Benchmark for C10H2F4 (P21/c)

Volume: calculated: r2SCAN+rVV10 11.67 Å³/atom | measured: 12.46 Å³/atom (180 K, diffraction)